When tetragonal LaLu2Cu (space group P4mm) is calculated with PBEsol, the formation enthalpy is 0.0 eV per atom.
When Mg3ZnSe3Te (space group Pm) (on the lattice of Cd3ZnSe3Te) is calculated with WC, the theoretical direct band gap is 1.574 eV.
We ran HSE06 on trigonal Al6PAs2Sb3 (space group P3m1) and found that its theoretical direct band gap is 1.142 eV and its directionally averaged hole effective mass (harmonic mean) is 0.274 m₀.
We ran PBEsol on rhombohedral Sc2Cd2C (space group R-3m) and found that its ρ(300 K) is 27 uOhm cm.
We ran B1WC on orthorhombic GaAl2Sb3 (space group Pmn2_1) and found that its theoretical E_gap is 1.7 eV.
We ran SevenNet-l3i5 (machine-learned potential) on SrMgAgAl2 (space group Imm2) and found that its formation enthalpy is -0.3 eV per atom.
We ran HSE06 on tetragonal CuAgBr2 (space group P-4m2) (remark: doubtful: the cell and its end members may not have kept one structure) and found that its mixing energy relative to CuBr and AgBr in the F-43m structure is 7.662 meV atom⁻¹.
When t-elemental selenium (biaxial ε∥ = -2%, (10-10) plane) is calculated with rev-vdW-DF2 (remark: without LO-TO splitting), the ω_max(Γ) is 203 cm⁻¹. Measurements on unstrained Se (trigonal, P3121) find a highest zone-centre phonon of 237 cm⁻¹ (A1 mode, Raman scattering).
When triclinic In2PbICl5 (space group P1) is calculated with r²SCAN, the bulk modulus is 11 GPa.
We ran PBEsol on orthorhombic Re5Ga (space group Cmmm) (biaxial ε∥ = -3%, (100) plane) (remark: without LO-TO splitting) and found that its ω_max(Γ) is 239 cm⁻¹.
We ran mBEEF on Pb2MgSSe2 (space group Imm2) and found that its formation enthalpy is -0.8 eV per atom.
When monoclinic Rb2LiAgThO4 (space group Cm) is calculated with HSE06 (remark: without LO-TO splitting), the ω_max(Γ) is 616 cm⁻¹.
When orthorhombic ordered Cd0.5Hg0.25Mg0.25S (space group Pmm2) is calculated with PET-OMat-S (machine-learned potential), the bulk modulus is 53 GPa.
When orthorhombic lutetium orthoniobate (space group Pban) is calculated with SevenNet-0 (machine-learned potential), the mean atomic volume is 12 Å3/atom.
When rhombohedral RuIr4 (space group R-3m) is calculated with r2SCAN+rVV10, the electronic density of states near the Fermi level (within about 0.2 eV) is 0.855 states/eV per atom.
We ran r²SCAN on Y2BiO2 (space group I4/mmm) (+4.5% uniaxial strain along [100]) (remark: doubtful: the k-mesh, or the interpolation on it, may be too coarse) and found that its volumetric mass density is 6.802 g/cm3, its smallest first-neighbour distance of yttrium is 2.201 Å and its mean transverse strain ε_trans is -1.558 %.
We ran r2SCAN+D3(BJ) on AgNCO (space group P21/m) and found that its unit-cell edge length a is 3.296 Å, its b is 6.151 Å, its lattice parameter c is 5.608 Å, its volumetric mass density is 4.385 g/cm3, its average nearest-neighbour interatomic distance is 1.422 Å and its conventional unit cell angle β is 93.08 degrees. In the lab, it shows a = 5.474, b = 6.378, c = 3.417 Å (neutron powder diffraction, on the paper's own axes) and a density of 4.09 g/cm³ (cyanate).
We ran PBEsol on LaAlGe2 (space group P-3m1) (remark: without LO-TO splitting) and found that its ω_max(Γ) is 280 cm⁻¹.
When trigonal HfSn2S2Se4 (space group P3m1) is calculated with SCAN+rVV10, the conduction-band effective mass is 0.42 m₀.
We ran r²SCAN on monoclinic Pb5SnS2Te4 (space group Pm) and found that its theoretical direct band gap is 0.732 eV.
We ran r²SCAN on trigonal GePb2Te3 (space group P-3m1) and found that its lowest Γ-point phonon frequency excluding acoustic modes (imaginary reported as negative) is -54.36 cm⁻¹.
When tetragonal AuAg2Zn (space group P4/mmm) is calculated with HSE06, the formation enthalpy is -0.1 eV per atom.
When rhombohedral mercuric cyanamide (space group R-3m) is calculated with PBEsol0, the mean atomic volume is 14 Å3/atom. In the lab, HgCN2 (P21/c) shows a volume of 15.25 Å³/atom (diffraction).
When hexagonal Ba3As2Bi (space group P-62m) is calculated with r²SCAN, the theoretical direct band gap is 0.640 eV.